Task: estimate the HISS result for the (100) surface of Ga2AlN2P (space group Imm2) (6.8 Å film) (remark: doubtful: it includes the strain energy of another functional's geometry).
Answer: surface energy 1.07 J/m2

Q: What does PET-OMAD-S (machine-learned potential) give for Cu2HgSiTeS3 (space group Cm)?
A: The bulk modulus is 69 GPa.

Task: estimate the r2SCAN result for a neutral vacant Sc site (next to 12 Al, 1 La and 3 Sc) in Al8 La1 Sc3 (space group #156) (36-atom supercell).
Answer: mean outward shift of the defect site's first shell of neighbours 0.004 Å and largest shift of a host atom 0.198 Å

Task: estimate the r2SCAN+D3(BJ) result for a neutral Au vacancy in BaAuSn (space group Imm2) (24-atom cell).
Answer: density of states within about 0.4 eV of the Fermi level 0.281 states/eV per atom

Task: estimate the HSE06 result for B6 Fe5 Ni1 (space group #38).
Answer: density of states within about 0.4 eV of the Fermi level 0.258 states/eV per atom, spin polarisation near the Fermi level -34.98 % and largest spin moment on one atom 2.435 μB

Task: estimate the HSE06 result for Pb substituting for Ge in α-GeTe (space group R3m) (1 in 27).
Answer: substitution energy -0.52 eV

Q: What does r2SCAN+D4 give for the (11-20) surface of AcGaF6 (space group R-3m) (3.6 Å film)?
A: The surface energy is 0.60 J/m2.

Task: estimate the HSE06 result for a (001)-oriented surface of Cu2 Ge1 Pd6 (space group #12) (15.4 Å thick film).
Answer: density of states within about 0.2 eV of the Fermi level 0.286 states/eV per atom

Task: estimate the rVV10 result for Ge substituting for Ta (13-fold site) in Ta2Se (space group P4/nmm) (6.25% Ge).
Answer: density of states within about 0.4 eV of the Fermi level 0.506 states/eV per atom

Q: What does r2SCAN give for a (101)-oriented surface of Co3 Ni2 Pd1 (space group #123) (4.9 Å thick film)?
A: The density of states within about 0.2 eV of the Fermi level is 0.811 states/eV per atom, the spin polarisation near the Fermi level is -64.91 % and the largest spin moment on one atom is 2.050 μB.

Q: What does PBEsol+DMFT give for a Sn dopant on a Sb site (4-fold site) in Ir1 La2 Ni4 Sb3 (space group #115) (with 16.7% tin)?
A: The largest lasting moment of a d shell in the paramagnet is 0.140 μB and the largest instantaneous moment of a d shell is 1.008 μB.

Task: estimate the LDA result for a (100)-oriented surface of Ge1 In1 Mg2 Sr1 (space group #107) (6.8 Å thick film).
Answer: density of states within about 0.2 eV of the Fermi level 0.386 states/eV per atom

Task: estimate the PBEsol result for Ge4 Si1 (space group #12).
Answer: calculated band gap 0.31 eV
Experimentally, Ge0.8Si0.2 (diamond, random alloy, Fd-3m) has a band gap of 0.85 eV (300 K).

Q: What does PBEsol give for the (001) surface of NiV2O6 (space group C2/c) (10.6 Å film)?
A: The surface energy is 0.78 J/m2.

Task: estimate the PET-OMAD-S (machine-learned potential) result for a neutral vacant S site (site 3 of 8) in Cd3 Hg4 S8 Zn1 (space group #6) (32-atom simulation cell, with respect to the elemental phases).
Answer: formation energy 1.53 eV

Task: estimate the r2SCAN result for Co1 Ni2 Pd3 Ti6 (space group #65) (remark: doubtful: the cell and its end members may not have kept one structure).
Answer: energy of mixing from Ti2CoPd and Ti2NiPd in the P4/mmm structure 2.599 meV/atom